Calculated properties

ordered Sn0.5Ge0.5S0.5Se1.5 (P3m1), -1% uniaxial strain along [1-100] | revPBE+D3(BJ) (remark: doubtful: it relaxed to a cell whose proportions differ from the given one's by over 8%) | energy relative to the unstrained cell: 0.559 meV/atom | uniaxial stress, positive in tension: -0.847 GPa
ordered Sn0.5Ge0.5O2 (P-421m) | SevenNet-l3i5 (machine-learned potential) | shear modulus (Hill average): 100.5 GPa | Young's modulus (Hill average): 255.2 GPa | elastic constant C11: 231.0 GPa | elastic constant C12: 133.5 GPa | elastic constant C13: 139.6 GPa | elastic constant C33: 434.5 GPa
GaScO3 (R32) | r2SCAN+rVV10 | mean electron mass: 0.47 electron masses
Ta2ZrCoO8 (P2) | r2SCAN | largest spin moment on one atom: 2.710 μB
ZnPbSiS4 (R3m) | PBE+D3(BJ) | lattice constant a: 3.546 Å | lattice constant c: 42.79 Å | density: 4.584 g/cm³ | mean distance to the nearest neighbour: 2.414 Å | shortest distance from Zn to its first shell of neighbours: 2.231 Å | longest distance from Zn to its first shell of neighbours: 2.466 Å
Cd3Hg3Zn2Se8 (Cmm2), +2.4% biaxial strain in the (001) plane | PET-OMat-S (machine-learned potential) (remark: without LO-TO splitting) | top optical phonon: 185 cm⁻¹
ordered PbS0.5Se0.5 (P2/m) | PBE (remark: doubtful: it includes the strain energy of another functional's geometry) | energy of formation: -0.54 eV per atom
Sb2RuFeO6 (C2/m), at 10 GPa | PBEsol | density of states within about 0.2 eV of the Fermi level: 0.762 states/eV per atom | spin polarisation near the Fermi level: -39.17 %
NiCoMo2P2 (P-62m), +0.5% biaxial strain in the (0001) plane | PBE | volume: 12.3 Å³ per atom
GaInO3 (Cm) | PBEsol (remark: doubtful) | hole mass (harmonic mean over directions): 3.617 m_e
V4TaHf (R-3m), -4.5% biaxial strain in the (11-20) plane | PBE | energy relative to the unstrained cell: 29.81 meV/atom | mean in-plane stress, positive in tension: -9.027 GPa
MgCd2ZnTe4 (P3m1) | LDA | energy of formation: -0.47 eV per atom
Ta2Mo2CN3 (C2/m) | r2SCAN | density of states within about 0.2 eV of the Fermi level: 0.207 states/eV per atom
RuSi2 (Fm-3m) | PBEsol | density of states at the Fermi level: 0.864 states/eV per atom
Sn5C7Si4 (P3m1) | PBE | density of states within about 0.4 eV of the Fermi level: 0.272 states/eV per atom
YbNaS2 (R-3m), +1% uniaxial strain along [0001] | PBEsol | volume: 21.4 Å³ per atom [experiment: unstrained YbNaS2 (R-3m): volume = 22.07 Å³/atom (diffraction)]
GeSi3C3Sn (Pm) | PBE | calculated band gap: 0.00 eV
ordered Zr0.5Ti0.5O2 (P-3m1) | PBE+D3(BJ) | lattice constant a: 3.134 Å | lattice constant c: 9.066 Å | density: 4.373 g/cm³ | mean distance to the nearest neighbour: 2.049 Å [experiment: Zr0.5Ti0.5O2 (orthorhombic, Pbcn): density = 5.15 g/cm³ (theoretical density from unit cell)]
SnWO5 (Pmm2), at 4 GPa | r2SCAN | longest distance from O to its first shell of neighbours: 2.120 Å | change in volume: -2.170 %
BiSbS3 (C2) | GLLB-SC | mean electron mass: 0.36 electron masses
ordered Ga0.75Al0.25P0.5As0.5 (Pm), +1.6% biaxial strain in the (001) plane | GLLB-SC | calculated band gap: 1.71 eV
alpha-trilithium antimonide | PBEsol | shear modulus (Hill average): 24.99 GPa | Young's modulus (Hill average): 58.71 GPa | elastic constant C11: 77.00 GPa | elastic constant C12: 16.47 GPa | elastic constant C13: 2.06 GPa
Ga3Mg (Pm-3m) | PET-OMat-S (machine-learned potential) | lowest optical phonon at the zone centre (negative if imaginary): 92.44 cm⁻¹
Li2SbBiO6 (R3) | B3LYP | calculated smallest direct gap: 3.645 eV